Computed values

KPb₂Cl₅ (P2₁/c) by vdW-DF3-opt2 (remark: it relaxed far from the starting structure) => isotropic shear modulus 12.6 GPa, isotropic Young's modulus 33.0 GPa, isotropic Poisson's ratio 0.303, elastic constant C11 47.1 GPa, elastic constant C12 23.1 GPa, elastic constant C13 23.1 GPa; vs expt.: shear modulus 11.1 GPa (G55, approximate), Young's modulus 29.9 GPa (E1, approximate)
zinc blende CdTe (F4̄3m) by r2SCAN+D3 => isotropic shear modulus 13.9 GPa, isotropic Young's modulus 37.5 GPa, isotropic Poisson's ratio 0.352, elastic constant C11 53.0 GPa, elastic constant C12 36.7 GPa, elastic constant C13 36.7 GPa; vs expt.: shear modulus 14 GPa (polycrystal, 298 K), Young's modulus 36.52 GPa (cubic), Poisson's ratio 0.41 (zincblende), C11 53.51 GPa (zincblende, 298 K), C12 36.5 GPa (cubic, single crystal, 300 K, ultrasonic or resonance frequency)
orthorhombic CaZrO₃ (Pnma) by r2SCAN+D4 => isotropic shear modulus 94.5 GPa, isotropic Young's modulus 238 GPa, isotropic Poisson's ratio 0.260, elastic constant C11 315 GPa, elastic constant C12 91.9 GPa, elastic constant C13 120 GPa; vs expt.: Young's modulus 180 GPa (ceramic)
skutterudite LaRu₄P₁₂ by hybrid DFT (HSE06) => isotropic shear modulus 115 GPa, isotropic Young's modulus 286 GPa, isotropic Poisson's ratio 0.243, elastic constant C11 332 GPa, elastic constant C12 112 GPa, elastic constant C13 112 GPa
hP12-WB2 (P63/mmc) by r2SCAN+D3 => isotropic shear modulus 245 GPa, isotropic Young's modulus 594 GPa, isotropic Poisson's ratio 0.212, elastic constant C11 637 GPa, elastic constant C12 150 GPa, elastic constant C13 201 GPa
CuSe₃Br (Pmna) by MS2 => isotropic shear modulus 10.1 GPa, isotropic Young's modulus 25.9 GPa, isotropic Poisson's ratio 0.278, elastic constant C11 72.2 GPa, elastic constant C12 10.4 GPa, elastic constant C13 18.8 GPa
Be (P6₃/mmc) by DFT-PBE => isotropic shear modulus 158 GPa, isotropic Young's modulus 332 GPa, isotropic Poisson's ratio 0.0522, elastic constant C11 315 GPa, elastic constant C12 28.8 GPa, elastic constant C13 11.6 GPa; vs expt.: shear modulus 147 GPa (isotropic), Young's modulus 287 GPa (hcp), Poisson's ratio 0.033 (single crystal, Hill average of measured single-crystal constants), C11 292.3 GPa (single crystal, 298 K, adiabatic), C12 26.7 GPa (hcp, single crystal, 298 K), C13 14 GPa (single crystal, 300 K)
cubic Laves phase HfV₂ by DFT (r2SCAN) => isotropic shear modulus 35.2 GPa, isotropic Young's modulus 96.0 GPa, isotropic Poisson's ratio 0.365, elastic constant C11 152 GPa, elastic constant C12 82.4 GPa, elastic constant C13 105 GPa; vs expt.: Poisson's ratio 0.37 (300 K, ultrasonic), C11 128 GPa (Laves C15, 200 K), C12 102 GPa (Laves C15, 200 K)
Ti2AlC MAX phase (P63/mmc) by BLYP => isotropic shear modulus 101 GPa, isotropic Young's modulus 239 GPa, isotropic Poisson's ratio 0.178, elastic constant C11 274 GPa, elastic constant C12 55.4 GPa, elastic constant C13 53.1 GPa; vs expt.: shear modulus 116 GPa (ceramic), Young's modulus 277 GPa (polycrystal, ultrasonic speeds of sound), Poisson's ratio 0.19
zinc-blende HgSe (F-43m) by OFR2 => isotropic shear modulus 13.0 GPa, isotropic Young's modulus 36.0 GPa, isotropic Poisson's ratio 0.383, elastic constant C11 60.0 GPa, elastic constant C12 46.7 GPa, elastic constant C13 46.7 GPa; vs expt.: shear modulus 14.8 GPa (isotropic average of measured elastic constants), Poisson's ratio 0.361 (isotropic average of measured elastic constants), C11 62.2 GPa (zinc blende, 292 K, ultrasound), C12 43.1 GPa (single crystal, 298 K)
FeCr₂O₄ (Fd3̄m) by BEEF-vdW => isotropic shear modulus 60.0 GPa, isotropic Young's modulus 160 GPa, isotropic Poisson's ratio 0.334, elastic constant C11 209 GPa, elastic constant C12 136 GPa, elastic constant C13 136 GPa; vs expt.: shear modulus 104.9 GPa (chromite, spinel, single crystal, 298 K), C11 322 GPa (chromite, spinel, single crystal, 298 K), C12 144 GPa (chromite, spinel, single crystal, 298 K)
rock salt SrO by LAK => isotropic shear modulus 61.0 GPa, isotropic Young's modulus 150 GPa, isotropic Poisson's ratio 0.233, elastic constant C11 184 GPa, elastic constant C12 49.0 GPa, elastic constant C13 49.0 GPa; vs expt.: shear modulus 58.7 GPa (300 K, Hill average of single-crystal elastic constants), Young's modulus 143 GPa (cubic, 293 K, polycrystal average from single-crystal data), Poisson's ratio 0.235 (isotropic average of measured elastic constants), C11 160.1 GPa (cubic, single crystal, 300 K), C12 43.5 GPa (cubic, single crystal, 300 K)
bcc Fe (Im-3m) by revPBE+D3 => isotropic shear modulus 101 GPa, isotropic Young's modulus 262 GPa, isotropic Poisson's ratio 0.294, elastic constant C11 310 GPa, elastic constant C12 163 GPa, elastic constant C13 163 GPa; vs expt.: shear modulus 82 GPa (α, 293 K), Young's modulus 211 GPa (electrolytic iron), Poisson's ratio 0.293 (293 K, soft), C11 237 GPa (α, bcc, single crystal, 298 K), C12 141 GPa (α, bcc, single crystal, 298 K)
spinel CdCr2Se4 (Fd-3m) by rev-vdW-DF2 => isotropic shear modulus 24.1 GPa, isotropic Young's modulus 65.0 GPa, isotropic Poisson's ratio 0.346, elastic constant C11 91.1 GPa, elastic constant C12 60.2 GPa, elastic constant C13 60.2 GPa
chalcopyrite CuInSe₂ by revTPSS => isotropic shear modulus 20.3 GPa, isotropic Young's modulus 54.6 GPa, isotropic Poisson's ratio 0.345, elastic constant C11 74.2 GPa, elastic constant C12 50.7 GPa, elastic constant C13 51.0 GPa; vs expt.: shear modulus 21.81 GPa (polycrystal, 295 K, from pulse-echo speeds of sound), Young's modulus 68.8 GPa (chalcopyrite, ultrasound), Poisson's ratio 0.35 (polycrystal, 295 K, from pulse-echo speeds of sound)
rock salt MgO by vdW-DF-cx => isotropic shear modulus 125 GPa, isotropic Young's modulus 295 GPa, isotropic Poisson's ratio 0.178, elastic constant C11 287 GPa, elastic constant C12 85.6 GPa, elastic constant C13 85.6 GPa; vs expt.: shear modulus 129 GPa, Young's modulus 300 GPa (cubic, polycrystal, 293 K), Poisson's ratio 0.182 (rock salt, 298 K, Hill average of single-crystal elastic constants, ultrasonic pulse), C11 289.2 GPa (single crystal, 298 K), C12 95.36 GPa